Computed values

crystal	symmetry	system	observed	theory	remark	result
Ti5In4	I4/mmm	-	-	BEEF-vdW	doubtful: it includes the strain energy of another functional's geometry	formation enthalpy -0.04 eV per atom
MnWAs	P4/nmm	-	-	GGA-PBEsol	not the ground state	electronic density of states near the Fermi level (within about 0.2 eV) 0.772 states/eV per atom; spin polarisation near the Fermi level -18.39 %; elastic constant C11 129.7 GPa; elastic constant C12 138.4 GPa; elastic constant C13 107.3 GPa; elastic constant C33 289.5 GPa
Fe9PdCo2	P4/mmm	-	-	SevenNet-0 (machine-learned potential)	-	mean atomic volume 12.1 Å³/atom
B3N2P	Fmm2	-	-	r²SCAN	-	calculated band gap 0.48 eV
AgCoLa2Mg	P4/mmm	-	-	SCAN	doubtful: it includes the strain energy of another functional's geometry	formation enthalpy -0.11 eV per atom
Al4MnY2Ge2	I4/mmm	-	-	SevenNet-0 (machine-learned potential)	without LO-TO splitting	ω_max(Γ) 311 cm-1
C4H5N3O2	P1	-	-	vdW-DF-cx	-	m_h* (harmonic average over directions) 1.689 m0
tetradymite-type Bi2Te2Se	R-3m	uniaxial strain ∥ [1-100]: +1.5%, transverse dimensions constant	unstrained Bi2Te2Se (R-3m): band gap 0.3 eV	HSE06+D3	-	calculated direct band gap 0.618 eV; strain-induced change in total energy 2.172 meV/atom; stress along the uniaxial loading direction (positive for tension) 1.128 GPa
InAl3Ga4As6P2	Cm	-	-	HSE	-	calculated direct band gap 1.791 eV
AuK3Cs2O2Te	P-4m2	-	-	HSE	doubtful	electron effective mass m* 1.02 m0
Ruddlesden-Popper SnSr2O4	I4/mmm	at a pressure of 1.5 GPa	-	HSE	-	mean atomic volume 14.7 Å³/atom
Al4CO4	Cmc2_1	under uniaxial strain of +1% in the [100] direction	unstrained Al4CO4 (Cmc21): volume 12.46 Å³/atom (diffraction)	LDA	-	mean atomic volume 12.3 Å³/atom
CaPdSn2	Cmcm	-	-	HSE	-	electronic density of states near the Fermi level (within about 0.2 eV) 0.324 states/eV per atom
Na9PTe3	Pm-3m	-	-	GGA-PBEsol	-	mass density 2.796 g/cm^3; average nearest-neighbour interatomic distance 2.945 angstrom; a-axis lattice constant 7.170 angstrom; mean P-site bond distance (CN = 8) 2.802 angstrom
CaCdOS	P63mc	+1% uniaxial strain along [0001]	-	GGA-PBEsol	-	mean atomic volume 19.2 Å³/atom
Ni3AuIn2	P6/mmm	-	-	LDA	-	mean atomic volume 15.8 Å³/atom